Simulation summary

## orthorhombic indium monosulfide
DFT-r2SCAN results
remark: doubtful: it relaxed to a cell whose proportions differ from the given one's by over 8%
volume: 24.9 Å³ per atom
expt.: volume 23.29 Å³/atom (diffraction)

## Al3NP2 (Imm2), at 10 GPa
DFT-PBEsol results
lowest optical phonon at the zone centre (negative if imaginary): 118.5 cm⁻¹

## VPt3 (Pm-3m), -1% uniaxial strain along [111]
r²SCAN+SOC results
density of states within about 0.2 eV of the Fermi level: 0.931 states/eV per atom
largest spin moment on one atom: 1.674 μB
largest orbital moment on one atom, in size: 0.046 μB
expt.: unstrained VPt3 (phase not stated): ordered moment 1 μB (for V, 1.7 K, atomically ordered)

## CaLa2Ga3 (P4/mmm), under uniaxial strain of +2.4% in the [001] direction
sX-LDA results
computed band gap: 0.00 eV

## Rb2TeF4Br2 (I4/mmm)
DFT (LDA) results
remark: doubtful
mean electron effective mass: 0.41 electron masses

## HfNbSi2C4 (P3m1), -2.25% biaxial strain in the (0001) plane
optB88-vdW results
volume: 12.4 Å³ per atom

## Zn2Sc3InO8 (R-3m)
r²SCAN+D3(BJ)-ATM results
lowest optical phonon at the zone centre (negative if imaginary): 96.16 cm⁻¹
mean electronic relative permittivity: 4.119
long-wavelength refractive index (mean over directions): 2.030
birefringence (extraordinary less ordinary index): -0.012

## epsilon-tricobalt nitride
r²SCAN+rVV10 results
density of states within about 0.2 eV of the Fermi level: 0.925 states/eV per atom
spin polarisation near the Fermi level: -66.66 %
largest spin moment on one atom: 1.295 μB